Task: estimate the MEAM (force field) result for MnFe2 in C2/m, monoclinic (-1.6% isotropic strain within the (010) plane).
Answer: volume 11.9 Å^3/atom

Q: What does AM05 give for GaLuO3 in Imm2, orthorhombic (remark: doubtful)?
A: The directional harmonic mean hole mass ⟨1/m_h*⟩⁻¹ is 1.601 m_e.

Task: estimate the PET-MAD-S 1.6 (machine-learned potential) result for rock-salt SnSe in Fm-3m (on the lattice of PbSe).
Answer: polycrystalline longitudinal sound velocity 3.443 km/s, speed of sound (shear waves, polycrystal) 2.007 km/s and Θ_D (elastic) 214.3 K
Experimentally, unstrained SnSe (Pnma) has a longitudinal speed of sound of 2730 m/s (ultrasonic pulse echo), a transverse speed of sound of 1250 m/s (ultrasonic pulse echo) and a Debye temperature of 189 K (polycrystal, calorimetric, T^3 term of the low-temperature heat capacity).

Q: What does DFT (PBE) give for ErCrB4 in Pbam, orthorhombic?
A: The lattice parameter along the a axis is 5.908 angstrom, the unit-cell edge length b is 11.41 angstrom and the cell parameter along the c axis is 3.417 angstrom.
In the lab, ErCrB4 (Pbam) shows a = 5.906, b = 11.41, c = 3.436 Å (polycrystal, powder X-ray diffraction, on the paper's own axes).

Q: What does DFT (PBEsol) give for Fe2Co3Ni3 in Pmmm, orthorhombic (+3% isotropic strain within the (001) plane)?
A: The calculated band gap is 0.00 eV.

Task: estimate the GW (G0W0@PBE) result for Ga3PAsSb in Imm2, orthorhombic.
Answer: calculated smallest direct gap 1.012 eV

Task: estimate the DFT (PBE) result for caesium in Im-3m, cubic.
Answer: volume 117.0 Å^3/atom
Measurements on it find a volume of 110.45 Å³/atom (5 K, diffraction).

Q: What does PET-OMat-S (machine-learned potential) give for Cu2Co2PAs in P4mm, tetragonal?
A: The frequency of the lowest Γ-point optical mode (negative values denote imaginary frequencies) is 62.43 1/cm.

Task: estimate the DFT (PBEsol) result for HfTi2NiSi4 in Pm, monoclinic (at 15 GPa).
Answer: lattice parameter along the a axis 4.930 angstrom, unit-cell edge length b 3.821 angstrom, cell parameter along the c axis 5.822 angstrom, volumetric mass density 6.929 g/cc, average nearest-neighbour interatomic distance 2.403 angstrom and shortest center-to-vertex distance in the Ti coordination polyhedron 2.510 angstrom

Q: What does DFT (PBEsol) give for tetragonal LaC2 in I4/mmm?
A: The frequency of the lowest Γ-point optical mode (negative values denote imaginary frequencies) is 289.2 1/cm.

Q: What does SCAN give for γ-sodium ferrite (starting from the P41212 structure) (remark: not the ground state)?
A: The largest atomic spin magnetic moment is 4.084 μB.
In the lab, NaFeO2 (β, Pna21) shows an ordered moment of 4.2 μB (for Fe, 290 K).

Task: estimate the BLYP+D3 result for beta-trigermanium tetranitride ([0001] axis strained uniaxially by -2%).
Answer: calculated band gap 1.89 eV

Task: estimate the AM05 result for Ge3C2S2 in P3, trigonal (+3% isotropic strain within the (0001) plane).
Answer: density of states N(E) averaged over approximately E_F ± 0.4 eV 0.172 states/eV per atom

Task: estimate the DFT (PBE) result for Pb2SbBr in P3m1, trigonal (fixed Pb2SbI cell).
Answer: average nearest-neighbour interatomic distance 3.133 angstrom and average Br-site bond length (4 nearest neighbors) 3.342 angstrom

Q: What does MACE-MPA-0 (machine-learned potential) give for Zr2N2O in C2/m, monoclinic?
A: The ΔE_f is -2.09 eV per atom.

Q: What does DFT (PBEsol) give for Co5PdGe2Si in Amm2, orthorhombic (fixed Pt5PdGe2Si cell)?
A: The average nearest-neighbour interatomic distance is 2.433 angstrom and the average distance from the Co site to its first coordination shell is 2.670 angstrom.

Q: What does rSCAN give for hexagonal diamond Sn in P63/mmc?
A: The volume is 35.2 Å^3/atom.
As measured, Sn (I41/amd) has a volume of 27.05 Å³/atom (diffraction).

Q: What does DFT (PBE) give for a 2D sheet of O3Br?
A: The E_vac − E_CBM is 7.16 eV.

Task: estimate the DFT (PBEsol) result for SiGe in R-3m, rhombohedral.
Answer: frequency of the lowest Γ-point optical mode (negative values denote imaginary frequencies) 83.09 1/cm

Task: estimate the PBEsol+D3 result for CSi5 in I-4m2, tetragonal (strained +0.75% in shear between [100] and [001]).
Answer: density of states N(E) averaged over approximately E_F ± 0.2 eV 0.058 states/eV per atom

Task: estimate the PET-MAD-S 1.6+D3(BJ) (machine-learned potential) result for Ge3SiO8 in C2, monoclinic (+0.8% isotropic strain within the (010) plane).
Answer: volume 14.2 Å^3/atom

Q: What does DFT-LDA give for TiSiC2 in P3m1, trigonal (+2% isotropic strain within the (0001) plane)?
A: The perpendicular strain ε_⊥ along the (0001) normal is -1.259 %.

Q: What does DFT (PBEsol) give for ZrTi2PtSi4 in Pm (-1.5% biaxial strain in the (001) plane)?
A: The density of states N(E) averaged over approximately E_F ± 0.2 eV is 0.543 states/eV per atom, the strain energy per atom is 3.326 meV/atom and the mean biaxial stress (tension positive) is -2.569 GPa.

Q: What does SevenNet-l3i5 (machine-learned potential) give for Co4MgGe in P-6m2, hexagonal?
A: The frequency of the lowest Γ-point optical mode (negative values denote imaginary frequencies) is -96.01 1/cm.